{"formula": "Nb2Ge", "sg": "P-62m", "xc": "PBEsol", "remark": "without LO-TO splitting", "top zone-centre optical mode [cm⁻¹]": 303}
{"formula": "TiPtSi", "sg": "F-43m", "xc": "PBEsol", "bulk modulus B_0 [GPa]": 180}
{"formula": "Ga4P3Sb", "sg": "P3m1", "xc": "MACE-MPA-0 (machine-learned potential)", "remark": "without LO-TO splitting", "top zone-centre optical mode [cm⁻¹]": 357}
{"formula": "trichromium silicide", "sg": "Fm-3m", "case": "under uniaxial strain of -0.8% in the [001] direction", "xc": "PBEsol", "density of electronic states g(E) within roughly 0.2 eV on either side of the Fermi level [states/eV per atom]": 0.848, "average Fermi velocity [10⁵ m/s]": 2.950, "spin polarization P close to the Fermi level [%]": -2.35, "maximum local spin moment [Bohr magnetons]": 0.623, "strain energy per atom [meV/atom]": 0.409, "tension-positive uniaxial stress [GPa]": -1.246}
{"formula": "nickel monosilicide", "sg": "Pmmn", "case": "constrained to the NiAl lattice", "xc": "optB88-vdW", "density of electronic states g(E) within roughly 0.2 eV on either side of the Fermi level [states/eV per atom]": 0.281, "average Fermi velocity [10⁵ m/s]": 4.542}
{"formula": "CaSi2", "sg": "P6/mmm", "case": "on the lattice of BaSi2", "xc": "HSE06", "lowest Γ-point phonon frequency excluding acoustic modes (imaginary reported as negative) [cm⁻¹]": -208.4}
{"formula": "CsCoS2", "sg": "Immm", "case": "uniaxial ε_[001] = -3.6%, ε_⊥ = 0", "xc": "r²SCAN", "average nearest-neighbour interatomic distance [Å]": 2.516, "shortest Cs nearest-neighbour distance [Å]": 3.425, "maximum first-shell bond length around cesium [Å]": 4.330}
{"formula": "ZnGeSe2", "sg": "P3m1", "xc": "vdW-DF3-opt1", "computed lowest direct band-gap energy E_dir [eV]": 1.291}
{"formula": "Hf2ZrN2", "sg": "R-3m", "xc": "PBEsol", "bulk modulus B_0 [GPa]": 215}
{"formula": "Ge3S5Se", "sg": "Cm", "case": "+1% biaxial strain in the (001) plane", "xc": "rVV10", "remark": "doubtful: the gap is so narrow that the bands may be crossed or inverted", "computed lowest direct band-gap energy E_dir [eV]": 0.184}
{"formula": "InCuSb", "sg": "F-43m", "xc": "rSCAN", "volume [Å³/atom]": 22.2}
{"formula": "KNa2PO3S", "sg": "Cm", "xc": "r²SCAN", "formation energy from the elements [eV atom⁻¹]": -2.08}
{"formula": "KCaI2Br", "sg": "Cmcm", "xc": "HSE06", "maximum phonon frequency at Γ (simulation cell) [cm⁻¹]": 195.5, "energy of mixing ΔE_mix (reference states: KCaBr3 and KCaI3, both in space group Cmcm) [meV/atom]": -3.418}
{"formula": "TaFeIr2", "sg": "I-4m2", "case": "constrained to the CrFeIr2 lattice", "xc": "r²SCAN", "net spin moment [μB/atom]": 0.70}
{"formula": "W3S8O", "sg": "Cmmm", "case": "at a pressure of 8 GPa", "xc": "PBEsol", "density of electronic states g(E) within roughly 0.4 eV on either side of the Fermi level [states/eV per atom]": 0.525}
{"formula": "GeSi5C6", "sg": "C222", "case": "constrained to the SnSi5C6 lattice", "xc": "LDA", "computed lowest direct band-gap energy E_dir [eV]": 1.468}
{"formula": "Na2Te5", "sg": "C2/m", "xc": "r²SCAN", "computed lowest direct band-gap energy E_dir [eV]": 0.342}
{"formula": "L12 Ni3Ge", "sg": "Pm-3m", "case": "-0.8% uniaxial strain along [111]", "xc": "r2SCAN+rVV10", "volume [Å³/atom]": 10.9}
{"formula": "PdAu2In", "sg": "Fm-3m", "xc": "LDA (VWN)", "density of electronic states g(E) within roughly 0.2 eV on either side of the Fermi level [states/eV per atom]": 0.339, "average Fermi velocity [10⁵ m/s]": 11.27}
{"formula": "Hf2TiSe6", "sg": "C2/m", "xc": "r2SCAN+rVV10", "remark": "doubtful: the gap is so narrow that the bands may be inverted", "directionally averaged hole effective mass (harmonic mean) [m_e]": 0.220}
{"formula": "MgZr3Ir2NiAl2", "sg": "Amm2", "xc": "r²SCAN", "volume [Å³/atom]": 17.2}
{"formula": "WTi4", "sg": "C2/m", "xc": "HSE03", "computed energy band gap [eV]": 0.00}
{"formula": "FrRbAg2TeSe", "sg": "C2/m", "xc": "r²SCAN", "electron band mass [m_e]": 0.10}
{"formula": "Sc2HfN3", "sg": "I4/mmm", "xc": "SevenNet-l3i5 (machine-learned potential)", "lowest Γ-point phonon frequency excluding acoustic modes (imaginary reported as negative) [cm⁻¹]": 148.4}
{"formula": "LiO2Cl", "sg": "Cmcm", "xc": "BEEF-vdW", "remark": "without LO-TO splitting", "top zone-centre optical mode [cm⁻¹]": 794}
{"formula": "Ca4Zn2SbAsBi2", "sg": "Cm", "xc": "PET-MAD-S 1.6 (machine-learned potential)", "remark": "without LO-TO splitting", "top zone-centre optical mode [cm⁻¹]": 253}
{"formula": "LaAg3Zn2", "sg": "P6/mmm", "xc": "HSE06", "formation energy from the elements [eV atom⁻¹]": -0.24}
{"formula": "Cu2Ag2Al", "sg": "I4/mmm", "xc": "r2SCAN+SOC", "density of electronic states g(E) within roughly 0.2 eV on either side of the Fermi level [states/eV per atom]": 0.242}
{"formula": "M'-LuTaO4", "sg": "P2/c", "xc": "r²SCAN", "volume [Å³/atom]": 11.9, "measured": "volume 11.92 Å³/atom (diffraction)"}
{"formula": "stannite-type Cu2CdSnTe4", "case": "under uniaxial strain of +1.5% in the [100] direction", "xc": "PBEsol", "remark": "without LO-TO splitting", "top zone-centre optical mode [cm⁻¹]": 183, "measured": "unstrained Cu2CdSnTe4 (I-42m): highest zone-centre phonon 196 cm⁻¹ (powder, Raman)"}
{"formula": "CuPbSeTe", "sg": "Pmn2_1", "xc": "rVV10", "remark": "without LO-TO splitting", "top zone-centre optical mode [cm⁻¹]": 212}
{"formula": "MgZn3O4", "sg": "P3m1", "xc": "mBJ", "computed energy band gap [eV]": 2.98, "measured": "Mg0.25Zn0.75O (alloy, wurtzite, P63mc): band gap 3.8 eV (film, 300 K, optical absorption)"}